Calculated properties

HSE predicts that monoclinic TiCd11Hg12O24 (No. 12) has a calculated VBM–CBM gap of 0.00 eV. HSE predicts that tetragonal AgSbN2 (No. 122) has a calculated VBM–CBM gap of 0.43 eV. HSE gives Ba6Lu2W3O18 (R-3m) a calculated VBM–CBM gap of 4.22 eV. QSGW predicts that monoclinic SnCdAg2Te3S (No. 8) has a calculated VBM–CBM gap of 0.98 eV. r²SCAN predicts that monoclinic Ba3SeO6 (No. 12) has a calculated VBM–CBM gap of 3.36 eV. r²SCAN gives orthorhombic MnHfGe2 (No. 55) a calculated VBM–CBM gap of 0.00 eV. HSE gives CaYBiSe4 (Pnma) a calculated VBM–CBM gap of 2.35 eV. HSE06+D3 predicts that Ga2GeSe (I-42d) has a calculated VBM–CBM gap of 1.38 eV. HSE gives orthorhombic MoCu2O4 (No. 70) a calculated VBM–CBM gap of 2.29 eV. HSE predicts that Na3Ca2BiO6 (Fddd) has a calculated VBM–CBM gap of 3.35 eV. HSE predicts that CaMg7V8O16 (P-1) has a calculated VBM–CBM gap of 3.11 eV. G0W0 with spin-orbit coupling gives monoclinic HgMg2Te3 (No. 9) a calculated VBM–CBM gap of 2.27 eV. r2SCAN+rVV10 gives cubic InY3O6 (No. 206) a calculated VBM–CBM gap of 2.95 eV. In the lab, Y1.5In0.5O3 (alloy, Ia-3) shows a band gap of 4.7 eV (film, UV-vis transmission). DD-RSH-CAM with spin-orbit coupling gives LiAgGa2Te4 (I-4) a calculated VBM–CBM gap of 2.10 eV. r2SCAN+rVV10 gives orthorhombic Zr2Ca3O7 (No. 63) a calculated VBM–CBM gap of 4.05 eV. r²SCAN gives trigonal CuRh2 (No. 164) a calculated VBM–CBM gap of 0.00 eV.